With PBE+D3, we obtain for B20 GaPd a longitudinal speed of sound of 4.79 km/s, a transverse speed of sound of 2.43 km/s and a Debye temperature of 332 K. Calculations on 1T-HfTe2 (P-3m1) with r²SCAN yield a longitudinal speed of sound of 2.36 km/s, a transverse speed of sound of 1.46 km/s and a Debye temperature of 134 K. With r2SCAN+rVV10, we obtain for α-CsCl (Pm-3m) a longitudinal speed of sound of 3.06 km/s, a transverse speed of sound of 1.77 km/s and a Debye temperature of 181 K. In experiments on it, the longitudinal speed of sound is 2.809 km/s (CsCl type, 298 K, Hill average from single-crystal constants, ultrasonic pulse), the transverse speed of sound is 1.576 km/s (CsCl type, 293 K, Hill average from single-crystal constants, ultrasonic pulse) and the Debye temperature is 174 K (CsCl structure, calorimetric, near 0 K, low-temperature specific heat). With r²SCAN, we obtain for Fe2As (P4/nmm) a longitudinal speed of sound of 4.60 km/s, a transverse speed of sound of 2.08 km/s and a Debye temperature of 288 K. In the lab, it shows a Debye temperature of 296 K (polycrystal, calorimetric, low-temperature specific heat). With vdW-DF3-opt2, we obtain for rhombohedral S a longitudinal speed of sound of 3.53 km/s, a transverse speed of sound of 2.13 km/s and a Debye temperature of 241 K. As measured, S (α, Fddd) has a Debye temperature of 250 K. With vdW-DF2, we obtain for rock-salt LiH a longitudinal speed of sound of 10.3 km/s, a transverse speed of sound of 6.90 km/s and a Debye temperature of 1095 K. As measured, it has a longitudinal speed of sound of 10.15 km/s (polycrystal, 298 K, 7Li isotope, Voigt average of single-crystal constants, ultrasound), a transverse speed of sound of 6.75 km/s (polycrystal, 298 K, 7Li isotope, ultrasound) and a Debye temperature of 953 K (0 to 300 K, calorimetric, 7Li isotope, average over 0-300 K). Calculations on corundum-type Ti2O3 (R-3c) with PBEsol yield a longitudinal speed of sound of 8.65 km/s, a transverse speed of sound of 4.36 km/s and a Debye temperature of 671 K. When it is measured, the longitudinal speed of sound is 8.535 km/s (α-Al2O3 type, 296 K, Hill average of single-crystal constants, ultrasonic pulse), the transverse speed of sound is 4.543 km/s (α-Al2O3 type, 296 K, Hill average of single-crystal constants, ultrasonic pulse) and the Debye temperature is 691.7 K (α-Al2O3 type (trigonal), single crystal, 296 K, from elastic constants, from Hill average moduli, ultrasonic pulse). With MS2, we obtain for ErAG (Al5Er3O12) a longitudinal speed of sound of 7.23 km/s, a transverse speed of sound of 4.15 km/s and a Debye temperature of 625 K. Measurements on Al5Er3O12 (Ia-3d) find a Debye temperature of 630 K. Calculations on Ti2GeC MAX phase (P63/mmc) with LDA yield a longitudinal speed of sound of 7.59 km/s, a transverse speed of sound of 4.52 km/s and a Debye temperature of 638 K. Experiment gives it a Debye temperature of 625 K (211 MAX phase, calorimetric). Calculations on CaBi2 (Cmcm) with revTPSS yield a longitudinal speed of sound of 2.91 km/s, a transverse speed of sound of 1.61 km/s and a Debye temperature of 170 K. In experiments on it, the Debye temperature is 157 K (orthorhombic ZrSi2 type, single crystal, calorimetric, low-temperature specific heat in 500 Oe). Calculations on YNiGe3 (Cmmm) with r2SCAN+D4 yield a longitudinal speed of sound of 5.44 km/s, a transverse speed of sound of 3.20 km/s and a Debye temperature of 403 K. Measurements on YNiGe3 (Cmmm) find a Debye temperature of 236 K (from the heat capacity, on a single crystal). Calculations on berthierite (FeSb2S4) (Pnma) with PBE yield a longitudinal speed of sound of 3.96 km/s, a transverse speed of sound of 2.28 km/s and a Debye temperature of 273 K. When it is measured, the Debye temperature is 247 K (orthorhombic berthierite, ceramic, calorimetric, heat capacity below 6 K). Calculations on strontiofluorite (SrF2) with revPBE+D3 yield a longitudinal speed of sound of 4.99 km/s, a transverse speed of sound of 2.72 km/s and a Debye temperature of 352 K. Measurements on it find a longitudinal speed of sound of 5.208 km/s (fluorite, 300 K, Hill average of single-crystal constants, ultrasonic pulse), a transverse speed of sound of 2.857 km/s (fluorite, 298 K, Hill average of single-crystal constants, ultrasonic pulse) and a Debye temperature of 378 K (cubic, single crystal). Calculations on A15 Nb3Ge with rVV10 yield a longitudinal speed of sound of 5.47 km/s, a transverse speed of sound of 2.65 km/s and a Debye temperature of 340 K. Measurements on Nb3Ge (Pm-3n) find a longitudinal speed of sound of 5.78 km/s (300 K), a transverse speed of sound of 2.9 km/s (300 K) and a Debye temperature of 304 K (A15, calorimetric, low-temperature specific heat). With LDA, we obtain for Ba2NiWO6 (Fm-3m) a longitudinal speed of sound of 5.75 km/s, a transverse speed of sound of 3.13 km/s and a Debye temperature of 449 K. With vdW-DF-cx, we obtain for cubic perovskite TaKO3 a longitudinal speed of sound of 7.31 km/s, a transverse speed of sound of 4.30 km/s and a Debye temperature of 602 K. When TaKO3 (Pm-3m) is measured, the Debye temperature is 594 K (cubic perovskite, from elastic constants). Calculations on Co3CeB2 (P6/mmm) with AM05 yield a longitudinal speed of sound of 6.91 km/s, a transverse speed of sound of 3.73 km/s and a Debye temperature of 565 K. In experiments on it, the Debye temperature is 278 K (calorimetric, specific heat). With r2SCAN+rVV10, we obtain for Ni12LaB6 (Cmc21) a longitudinal speed of sound of 6.65 km/s, a transverse speed of sound of 3.63 km/s and a Debye temperature of 558 K. Calculations on NiLuC2 (Amm2) with AM05 yield a longitudinal speed of sound of 5.86 km/s, a transverse speed of sound of 3.41 km/s and a Debye temperature of 498 K. In the lab, NiLuC2 (monoclinic CDW superstructure, Cm) shows a Debye temperature of 500 K (single crystal, calorimetric, low temperature specific heat). With revPBE+D3, we obtain for Mn2BaAs2 (I4/mmm) a longitudinal speed of sound of 4.01 km/s, a transverse speed of sound of 2.38 km/s and a Debye temperature of 283 K. Measurements on Mn2BaAs2 (I4/mmm) find a Debye temperature of 246 K (tetragonal ThCr2Si2-type, calorimetric, low-temperature heat capacity). With LDA, we obtain for Cr (Im-3m) a longitudinal speed of sound of 7.80 km/s, a transverse speed of sound of 4.14 km/s and a Debye temperature of 616 K. Measurements on Cr (Im-3m) find a longitudinal speed of sound of 6608 m/s (293 K), a transverse speed of sound of 4005 m/s (293 K) and a Debye temperature of 630 K (low-temperature value). Calculations on L12 Cu3Au (Pm-3m) with LAK yield a longitudinal speed of sound of 4.06 km/s, a transverse speed of sound of 1.92 km/s and a Debye temperature of 264 K. Experimentally, Cu3Au (Pm-3m) has a Debye temperature of 285 K (ordered L1_2, calorimetric). With PBEsol, we obtain for A15 AuNb3 a longitudinal speed of sound of 5.08 km/s, a transverse speed of sound of 2.47 km/s and a Debye temperature of 311 K. As measured, it has a Debye temperature of 280 K (A15, calorimetric). With PBE, we obtain for KOs2O6 (Fd-3m) a longitudinal speed of sound of 6.05 km/s, a transverse speed of sound of 3.53 km/s and a Debye temperature of 475 K. As measured, KOs2O6 (Fd-3m) has a Debye temperature of 280 K (β-pyrochlore).